Computed values

r2SCAN meta-GGA run on La4Mg (I4/mmm) finished: theoretical Eg = 0.00 eV
HSE06 hybrid DFT run on hafnium oxysulfide (P213) finished: theoretical Eg = 4.00 eV
HSE06 hybrid DFT run on ordered InAs0.5P0.5 (I-42d) finished: theoretical Eg = 0.91 eV
r2SCAN meta-GGA run on Mg3Zr8N11 (R-3m) finished: theoretical Eg = 0.00 eV
HSE06 hybrid DFT run on ScMo(BO3)2 (R-3) finished: theoretical Eg = 3.66 eV
r²SCAN+rVV10 run on CsAu9Ga16 (P4/mmm) finished: theoretical Eg = 0.00 eV
GW (G0W0@r²SCAN) run on B2AsP (P-4m2), start: r²SCAN finished: theoretical Eg = 2.00 eV
HSE06+D3 run on ordered W0.5Mo0.5S2 (P-6m2) finished: theoretical Eg = 1.24 eV; vs measured: W0.5Mo0.5S2 (alloy, P63/mmc): band gap 1.4 eV (photoluminescence at ambient conditions)
HSE06 hybrid DFT run on LaRh3O6 (C2/m) finished: theoretical Eg = 3.38 eV
r2SCAN meta-GGA run on Po2Te (C2) (remark: without spin-orbit coupling) finished: theoretical Eg = 0.40 eV
HSE06 hybrid DFT run on AgAsS2 (Cc) finished: theoretical Eg = 1.02 eV; vs measured: AgAsS2 (phase not stated): band gap 2.11 eV (295 K, indirect, polarization parallel to crystal axis, indirect absorption edge)
HSE06 hybrid DFT run on monoclinic Y2MoO6 finished: theoretical Eg = 3.43 eV